PbSb2O6-type CaSb2O6 (P-31m): calculated and measured properties

Lattice constant a. Calculations give 5.257 Å with r²SCAN, 5.253 Å with HSE, 5.27 Å with GGA-PBEsol and 5.316 Å with GGA-PBE. In the lab it is 5.22 Å, 5.24 Å (294 K, diffraction) and 5.23 Å (PbSb2O6 type).

Volume. Calculations give 13.83 Å³/atom with CHGNet 0.3.0 (machine-learned potential), 13.22 Å³/atom with r2SCAN+D3(BJ), 13.42 Å³/atom with PET-OMAD-S (machine-learned potential), 13.29 Å³/atom with SCAN, 13.43 Å³/atom with GGA-PBEsol, 13.4 Å³/atom with HSE, 13.49 Å³/atom with PET-OMat-S+D3(BJ) (machine-learned potential), 13.91 Å³/atom with GGA-PBE, 13.38 Å³/atom with r²SCAN, 13.39 Å³/atom with PBE0, 13.52 Å³/atom with rev-vdW-DF2, 13.23 Å³/atom with LDA, 13.38 Å³/atom with r2SCAN+U and 13.64 Å³/atom with revTPSS. In the lab it is 13.27 Å³/atom (294 K, diffraction).

Band gap. Calculations give 3.71 eV with LAK, 6.39 eV with DD-r2SCANH with spin-orbit coupling, 4.87 eV with GW (G₀W₀@PBE), 3.22 eV with MS2, 2.72 eV with GGA-PBE, 3.66 eV with r²SCAN, 5.63 eV with PBE0, 2.81 eV with GGA-PBEsol, 2.43 eV with LDA, 4.78 eV with HSE, 3.66 eV with r2SCAN+U, 5.59 eV with GW (G₀W₀@r2SCAN), 4.65 eV with mBJ and 3.62 eV with r2SCAN+D3(BJ). Measurements give 3.6 eV (layered structure) and 5.0 eV (powder, optical).

Lattice constant c. Calculations give 5.031 Å with r²SCAN, 5.114 Å with GGA-PBE, 5.025 Å with GGA-PBEsol and 5.072 Å with HSE. In the lab it is 5.022 Å (294 K, diffraction), 5.022 Å and 5.01 Å.